Calculated properties

In3RhIr2Mg3 [P-62m] was studied in r²SCAN+SOC, where its volume equals 17 Å³ per atom. CdNaRbSe2 [I-4m2] was studied in HSE03, where its calculated direct band gap equals 1.856 eV. In experiments on unstrained HgO (Pnma), the band gap is 2.2 eV (at an unstated temperature). hexagonal HgO (ε_[0001] = +1.6%, uniaxial) was studied in rVV10 (remark: doubtful: two programs disagree under rVV10), where its calculated energy band gap equals 1.1 eV. Within WC, CdAuNi2 [P4/mmm] (+1% [100] uniaxial strain, lateral dimensions fixed) is found to have a DOS within ~0.2 eV of EF of 1.028 states/eV per atom and an average Fermi velocity of 2.777 10⁵ m/s.